Computed values

We ran r2SCAN on Mn4GeS2 (space group I4/mmm) and found that its calculated least direct gap is 0.91 eV.
When monoclinic SOBr<sub>2</sub> (space group P2<sub>1</sub>/c, no. 14) is calculated with HSE06, the calculated least direct gap is 3.72 eV.
We ran PBE on rhombohedral AgPO<sub>3</sub> (space group R3, no. 146) and found that its calculated least direct gap is 3.11 eV.
When triclinic TcMoTaTe<sub>6</sub> (space group P1, no. 1) is calculated with HSE06, the calculated least direct gap is 0.87 eV.
We ran HSE06 on rhombohedral VFeF<sub>6</sub> (space group R-3, no. 148) and found that its calculated least direct gap is 2.72 eV and its density is 3.41 g/cm³.
When ν-DyBO<sub>3</sub> (space group P-1, no. 2) is calculated with HSE06 (remark: 4f levels left out), the calculated least direct gap is 7.26 eV.
We ran HSE06 on orthorhombic IrLuSe<sub>3</sub> (space group Pnma, no. 62) and found that its calculated least direct gap is 1.63 eV.
We ran r²SCANh on orthorhombic CuBS<sub>2</sub> (space group Pmc2<sub>1</sub>, no. 26) and found that its calculated least direct gap is 2.35 eV, its density is 4.07 g/cm³ and its energy above competing phases is 46 meV/atom. As measured, CuBS2 (I-42d) has a band gap of 3.61 eV (powder, UV-Vis diffuse reflectance).
When monoclinic Cu<sub>2</sub>GeS<sub>3</sub> is calculated with HSE06, the calculated least direct gap is 1.20 eV. When Cu2GeS3 (Cc) is measured, the band gap is 1.59 eV (exciton photoluminescence).
When wulfenite (MoPbO<sub>4</sub>) is calculated with HSE06, the calculated least direct gap is 3.88 eV.
When orthorhombic LiBO<sub>2</sub> (space group Pmc2<sub>1</sub>, no. 26) is calculated with HSE06, the calculated least direct gap is 8.44 eV, the density is 2.89 g/cm³ and the energy above competing phases is 73 meV/atom. Experimentally, LiBO2 (P21/c) has an optical gap of 7.56 eV (vacuum-UV transmission cutoff) and a density of 2.18 g/cm³.
We ran HSE06 on trigonal ZrCs<sub>2</sub>F<sub>6</sub> (space group P-3m1, no. 164) and found that its calculated least direct gap is 9.18 eV.
When Ag3MnV2O8 (space group C2/m) is calculated with r²SCAN+U, the calculated least direct gap is 1.29 eV.
We ran HSE06 on cubic antiperovskite Na<sub>3</sub>OCl and found that its calculated least direct gap is 3.54 eV, its density is 2.22 g/cm³ and its energy above competing phases is -4 meV/atom.
We ran HSE06 on monoclinic GaMg<sub>2</sub>Si<sub>2</sub>N<sub>5</sub> (space group P2<sub>1</sub>, no. 4) and found that its calculated least direct gap is 5.14 eV.
We ran r²SCANh on monoclinic GaScLa<sub>2</sub>O<sub>6</sub> (space group P2<sub>1</sub>/c, no. 14) and found that its calculated least direct gap is 5.87 eV and its density is 6.50 g/cm³.
We ran HSE06 on orthorhombic La<sub>2</sub>O<sub>3</sub> (space group Pnma, no. 62) and found that its calculated least direct gap is 4.07 eV. When La2O3 (C-form, Ia-3) is measured, the optical gap is 5.6 eV (film, onset of strong absorption, UV absorption edge).
We ran HSE06 on LiBH4 (space group F-43m) and found that its calculated least direct gap is 8.59 eV.
When trigonal Lu<sub>2</sub>RbF<sub>7</sub> (space group P-31c, no. 163) is calculated with HSE06, the calculated least direct gap is 9.22 eV.
When monoclinic NiLiO<sub>2</sub> (space group C2/m, no. 12) is calculated with r²SCAN+U, the calculated least direct gap is 1.03 eV. When NiLiO2 (R-3m) is measured, the band gap is 0.4 eV (powder).
We ran r2SCAN on tetragonal RbFeC<sub>2</sub>O<sub>6</sub> (space group P-42<sub>1</sub>m, no. 113) and found that its calculated least direct gap is 2.07 eV.
When tetragonal Co<sub>2</sub>CsSe<sub>2</sub> (space group I4/mmm, no. 139) is calculated with r2SCAN, the calculated least direct gap is 0.38 eV.
We ran HSE06 on cubic NbLi<sub>6</sub>PS<sub>8</sub> (space group F-43m, no. 216) and found that its calculated least direct gap is 3.93 eV.
We ran r²SCANh on TiO<sub>2</sub>(B) (space group C2/m, no. 12) and found that its calculated least direct gap is 4.32 eV and its density is 3.75 g/cm³. Experimentally, it has a density of 3.73 g/cm³ (TiO2(B), monoclinic). Experimentally, TiO2 (anatase, I41/amd) has a smallest direct gap of 3.98 eV (experiment quoted from earlier work).
We ran HSE06 on monoclinic AgCsSiCl<sub>6</sub> (space group P2<sub>1</sub>, no. 4) and found that its calculated least direct gap is 4.16 eV.
We ran r2SCAN on monoclinic Ni<sub>2</sub>AgF<sub>6</sub> (space group P2<sub>1</sub>/c, no. 14) and found that its calculated least direct gap is 0.25 eV.
We ran HSE06 on thortveitite-type Lu<sub>2</sub>Si<sub>2</sub>O<sub>7</sub> and found that its calculated least direct gap is 6.54 eV. When it is measured, the optical gap is 7.15 eV (10 K, exciton peak in synchrotron VUV luminescence excitation).
We ran r2SCAN on trigonal Al<sub>2</sub>SiCN<sub>2</sub> (space group P3m1, no. 156) and found that its calculated least direct gap is 3.79 eV.
When Na2RuSbO6 (space group R-3) is calculated with HSE06, the calculated least direct gap is 2.36 eV and the density is 4.78 g/cm³.
When K2NaGaH6 (space group Fm-3m) is calculated with HSE06, the calculated least direct gap is 2.50 eV.
We ran HSE06 on tetragonal Tl<sub>4</sub>LiCl<sub>5</sub> (space group P4/m, no. 83) and found that its calculated least direct gap is 3.43 eV.
When triclinic Na<sub>6</sub>Si<sub>2</sub>O<sub>7</sub> (space group P-1, no. 2) is calculated with HSE06, the calculated least direct gap is 5.31 eV.